cubic sodium bismuthide, (110) surface plane, slab thickness = 13.4 Å
functional: LDA
work function Φ: 3.16 eV

InAl2Sb3 (P1), Zn substituting for Al (site 4 of 4), 1 in 8
functional: PET-MAD-S 1.6 (machine-learned potential)
ΔE<sub>sub</sub>: 0.36 eV

ZrWTe8 (P422)
functional: PET-OMat-S (machine-learned potential)
lowest zone-center optical phonon frequency (negative if imaginary): 64.14 cm^-1

molybdenum diphosphide (Cmc2<sub>1</sub>, orthorhombic), (010) surface plane, slab thickness = 5.6 Å
functional: PBEsol
surface energy σ: 1.56 J/m²

ScGaO<sub>3</sub> (R3c, rhombohedral)
functional: PBE
density: 4.902 g/cm^3
average nearest-neighbour interatomic distance: 1.980 angstrom
a: 5.230 angstrom
lattice parameter c: 13.96 angstrom
mean bond length at the Ga site for 6-fold coordination: 2.053 angstrom

Ga5As4Sb (R3m), (11-20) surface, 4.1 Å film
functional: PBE
average nearest-neighbour interatomic distance: 2.456 angstrom
slab thickness d between the centres of the outermost atoms: 3.041 angstrom
minimum distance between any two atoms: 2.429 angstrom

SiGe (Pm, monoclinic), neutral vacant silicon site (site 3 of 4), 32-atom supercell, Ge-rich conditions
functional: optB88-vdW
remark: doubtful: it includes the strain energy of another functional's geometry
formation energy: 1.80 eV

SiC<sub>2</sub>N<sub>4</sub> (Pn-3m, cubic), boron-for-carbon substitution, 1 in every 8 substituted
functional: RPBE
ΔE<sub>sub</sub>: 0.11 eV

CoNiSi<sub>4</sub> (R-3m, rhombohedral), neutral vacant silicon site (4-fold site), pure-element reservoirs, 24-atom supercell
functional: SevenNet-l3i5 (machine-learned potential)
formation energy: 1.16 eV

Heusler LiPd<sub>2</sub>Ge (Fm-3m, cubic)
functional: r²SCAN
a: 6.028 angstrom
observed: a = 6.008 Å (Heusler L21, 300 K, powder XRD)

tiemannite (mercury selenide), (110) surface plane, slab thickness = 13.0 Å
functional: PBEsol
conduction band minimum below the vacuum level: 5.03 eV

cubic indium oxide
functional: r²SCAN
ΔH<sub>f</sub>: -1.85 eV per atom
observed: formation enthalpy -221.3 kcal/mol (298 K)